Task: estimate the r2SCAN result for LaPdAuAl2 (P4/nmm).
Answer: permittivity at 633 nm (ε1) -5.2 and permittivity at 633 nm (ε2) 13

Task: estimate the r2SCAN result for HfTi5Zn4 (P4/mmm).
Answer: interband ε2 (3 eV) 11 and interband ε2 (5 eV) 5.8

Q: What does r2SCAN give for Ca$_2$Ni$_4$PtGe$_3$ (No. 115)?
A: The colour CIELAB (L*) is 79, the colour CIELAB (a*) is 3, the colour CIELAB (b*) is 4 and the colour CIELAB (C*) is 5.

Task: estimate the r2SCAN result for larsenite (PbZnSiO$_4$).
Answer: volume 14 Å³/atom
As measured, it has a volume of 14.13 Å³/atom (diffraction).

Task: estimate the r2SCAN result for Y2MgRuC (P4/mmm).
Answer: resistivity times mean free path along worst axis 28.7 ×10⁻¹⁶ Ω m²

Task: estimate the r2SCAN+U result for InCrO$_4$ (No. 63).
Answer: electrons per atom (filled shells, In 5s) 0.5, band centre from the valence band top (filled shells, In 5s) -6.70 eV, electrons per atom (filled shells, In 5p) 0.6, band centre from the valence band top (filled shells, In 5p) -5.17 eV, electrons per atom (filled shells, Cr 3d) 3.9 and band centre from the valence band top (filled shells, Cr 3d) -4.72 eV

Task: estimate the HSE06 result for C$_{26}$H$_{36}$N$_2$O$_6$P$_2$ (No. 2).
Answer: computed band gap 5.6 eV

Task: estimate the r2SCAN + spin-orbit coupling result for CsYIn$_2$Cl$_6$ (No. 146).
Answer: valence spin splitting 0.00 meV and conduction spin splitting 63 meV

Q: What does r2SCAN give for ScHf$_2$N$_3$ (No. 164)?
A: The mean Bader charge (Sc) is 1.78 e, the mean Bader charge (Hf) is 2.09 e and the mean Bader charge (N) is -1.99 e.

Task: estimate the r2SCAN result for CrNi2Ir (Pmm2).
Answer: mean Bader basin volume (Cr) 9.4 Å³, mean Bader basin volume (Ni) 11.0 Å³ and mean Bader basin volume (Ir) 16.5 Å³

Task: estimate the r2SCAN result for Y4NiGe8 (Pmm2).
Answer: states at the Fermi level 0.31 per eV per atom

Q: What does HSE06 give for Li3HoBiSb (P3m1) (remark: 4f levels left out)?
A: The computed least direct gap is 1.27 eV.